Calculated properties

GGA-PBE run on NiPdCo5 [Cm] finished: density of states within about 0.2 eV of the Fermi level = 1.129 states/eV per atom, spin polarisation near the Fermi level = -73.75 %, largest spin moment on one atom = 1.780 μB
PBE+D3 run on Sn4AuIn4Cu [C2], +1.5% (001) biaxial strain, out-of-plane dimension fixed (remark: doubtful: the k-mesh, or the interpolation on it, may be too coarse) finished: density of states within about 0.2 eV of the Fermi level = 0.388 states/eV per atom
WC run on MoHfN2 [P-6m2] finished: density of states within about 0.2 eV of the Fermi level = 0.426 states/eV per atom, mean Fermi velocity = 4.751 10⁵ m/s
GGA-PBEsol run on Na3Sb [Pmm2], at 2 GPa (remark: doubtful) finished: density of states within about 0.2 eV of the Fermi level = 0.200 states/eV per atom, mean Fermi velocity = 7.265 10⁵ m/s
LDA (VWN) run on NbCrCN [R3m] (remark: doubtful) finished: density of states within about 0.2 eV of the Fermi level = 0.519 states/eV per atom, spin polarisation near the Fermi level = 26.18 %
GGA-PBEsol run on InAg2 [P63/mmc] finished: density of states within about 0.2 eV of the Fermi level = 0.258 states/eV per atom
PBEsol+SOC run on Al4NbTi [Amm2] finished: density of states within about 0.2 eV of the Fermi level = 0.635 states/eV per atom
r²SCAN run on VMoS4 [P-6m2], at 2 GPa finished: density of states within about 0.2 eV of the Fermi level = 0.133 states/eV per atom, spin polarisation near the Fermi level = -66.36 %, largest spin moment on one atom = 0.963 μB
LDA run on Pt4GeSi3 [Pm] finished: density of states within about 0.2 eV of the Fermi level = 0.231 states/eV per atom
GGA-PBE run on LaMnSi2 [Cmcm], +1.2% biaxial strain in the (100) plane finished: density of states within about 0.2 eV of the Fermi level = 0.402 states/eV per atom, spin polarisation near the Fermi level = -15.49 %, largest spin moment on one atom = 1.990 μB, energy relative to the unstrained cell = 2.915 meV/atom, mean in-plane stress, positive in tension = 2.089 GPa; vs experiment: unstrained LaMnSi2 (TbFeSi2 type, Cmcm): ordered moment = 2.07 μB (for Mn, neutron diffraction)
GGA-PBE run on C16 Zr2Ni [I4/mcm], +3% biaxial strain in the (001) plane, other dimensions held finished: density of states within about 0.2 eV of the Fermi level = 1.231 states/eV per atom, energy relative to the unstrained cell = 27.31 meV/atom, mean in-plane stress, positive in tension = 7.440 GPa
r²SCAN run on Sn2CdAu [P-3m1], biaxial ε∥ = -1.5%, (10-10) plane finished: density of states within about 0.2 eV of the Fermi level = 0.341 states/eV per atom
GGA-PBE run on IrScSi3 [I4mm] finished: density of states within about 0.2 eV of the Fermi level = 0.320 states/eV per atom
GGA-PBE run on CoAl [P-6m2] finished: density of states within about 0.2 eV of the Fermi level = 0.646 states/eV per atom, mean Fermi velocity = 4.461 10⁵ m/s, spin polarisation near the Fermi level = -19.73 %, largest spin moment on one atom = 0.695 μB
LDA run on CrLaGe3 [P63/mmc], +3% (10-10) biaxial strain, out-of-plane dimension fixed finished: density of states within about 0.2 eV of the Fermi level = 0.411 states/eV per atom, spin polarisation near the Fermi level = -49.26 %, largest spin moment on one atom = 1.399 μB; vs experiment: unstrained CrLaGe3 (hexagonal perovskite, P63/mmc): ordered moment = 1.4 μB (for Cr, 5 K, neutron powder diffraction)
LDA run on TiScN2 [Pmmn], +2% [010] uniaxial strain finished: density of states within about 0.2 eV of the Fermi level = 0.312 states/eV per atom
GGA-PBEsol run on CrTaP8 [C2] finished: density of states within about 0.2 eV of the Fermi level = 0.256 states/eV per atom
GGA-PBEsol run on TiSeN2S [I-4m2], on the lattice of ZrSeN2S finished: density of states within about 0.2 eV of the Fermi level = 0.708 states/eV per atom
GGA-PBEsol run on Zn2Si2S3Te3 [C2/m] finished: density of states within about 0.2 eV of the Fermi level = 0.270 states/eV per atom
optB88-vdW run on VMnB2 [Amm2] finished: density of states within about 0.2 eV of the Fermi level = 0.700 states/eV per atom, mean Fermi velocity = 2.645 10⁵ m/s, spin polarisation near the Fermi level = 33.02 %, largest spin moment on one atom = 1.334 μB
LDA run on CoHfSi [F-43m], biaxial ε∥ = -2.25%, (110) plane finished: density of states within about 0.2 eV of the Fermi level = 1.705 states/eV per atom, mean Fermi velocity = 1.632 10⁵ m/s, spin polarisation near the Fermi level = -3.95 %, largest spin moment on one atom = 0.102 μB
LDA run on L10 PdZn finished: density of states within about 0.2 eV of the Fermi level = 0.204 states/eV per atom, mean Fermi velocity = 11.73 10⁵ m/s
r²SCAN run on Fe2Mn [P-3m1], -3% (0001) biaxial strain, out-of-plane dimension fixed finished: density of states within about 0.2 eV of the Fermi level = 0.828 states/eV per atom, spin polarisation near the Fermi level = 50.88 %, largest spin moment on one atom = 2.361 μB
GGA-PBE run on Al2Cu2Pt [R3m] finished: density of states within about 0.2 eV of the Fermi level = 0.396 states/eV per atom, Drude plasma energy (mean over directions) = 6.148 eV, Drude plasma energy (in the basal plane) = 6.594 eV, resistivity times mean free path, ρλ (mean over directions) = 9.972 10⁻¹⁶ Ω m², resistivity times mean free path, ρλ (in the basal plane) = 8.272 10⁻¹⁶ Ω m², resistivity times mean free path, ρλ (along c) = 16.93 10⁻¹⁶ Ω m²
PBE+SOC run on hcp Ir finished: density of states within about 0.2 eV of the Fermi level = 1.208 states/eV per atom
AM05 run on ε-TaN [P-62m], biaxial ε∥ = +1.5%, (0001) plane finished: density of states within about 0.2 eV of the Fermi level = 0.099 states/eV per atom, energy relative to the unstrained cell = 11.31 meV/atom, mean in-plane stress, positive in tension = 10.35 GPa
GGA-PBEsol run on CrBiMoSb3 [Pm], -2.4% uniaxial strain along [100] finished: density of states within about 0.2 eV of the Fermi level = 0.830 states/eV per atom, spin polarisation near the Fermi level = -16.41 %, largest spin moment on one atom = 2.547 μB, energy relative to the unstrained cell = 3.861 meV/atom, uniaxial stress, positive in tension = -2.140 GPa
LDA run on HfZrNi2Si4 [Pm], +3% biaxial strain in the (001) plane finished: density of states within about 0.2 eV of the Fermi level = 0.339 states/eV per atom, energy relative to the unstrained cell = 17.67 meV/atom, mean in-plane stress, positive in tension = 6.473 GPa
GGA-PBE run on ZrHfC2 [P4/mmm] finished: density of states within about 0.2 eV of the Fermi level = 0.140 states/eV per atom
WC run on Cu4Ni [C2/m], biaxial ε∥ = +3%, (001) plane finished: density of states within about 0.2 eV of the Fermi level = 0.447 states/eV per atom, energy relative to the unstrained cell = 9.634 meV/atom, mean in-plane stress, positive in tension = 3.437 GPa
GGA-PBEsol run on Co3Fe [Pmm2], biaxial ε∥ = -0.5%, (001) plane finished: density of states within about 0.2 eV of the Fermi level = 1.160 states/eV per atom, mean Fermi velocity = 2.173 10⁵ m/s, spin polarisation near the Fermi level = -37.98 %, largest spin moment on one atom = 2.300 μB, energy relative to the unstrained cell = 0.684 meV/atom, mean in-plane stress, positive in tension = -1.715 GPa
GGA-PBEsol run on Mn2CoFe3 [P3m1] finished: density of states within about 0.2 eV of the Fermi level = 1.287 states/eV per atom